DFT results

compound	space group	case	lab value	functional	volume [Å³/atom]
Hf₂S₂SeTe	Cm, no. 8	ordered, space group Cm, 50% unlike pairs	-	r2SCAN+rVV10	25.6
stannite Cu₂HgSnSe₄	I-42m, no. 121	(001)-plane biaxial strain: +1%	unstrained Cu2HgSnSe4 (I-42m): volume 24.25 Å³/atom (diffraction)	AM05	25.2
MnCoC2	Pm	-	-	PET-OMat-S (machine-learned potential)	8.3
La₄AsS₃	R-3m, no. 166	-	-	DFT-r2SCAN	26.5
HfZn3AlGa2	C2/c	-	-	PET-MAD-S 1.6 (machine-learned potential)	17.8
Mo₂TaV₃C₄	P-3m1, no. 164	-	-	DFT-r2SCAN	11.5
CoPdAuAgSn₄	Cm, no. 8	-	-	DFT-PBEsol	20.0
Ge10Sn3SiC2	Cm	+2.4% uniaxial strain along [010]	-	DFT-r2SCAN	21.8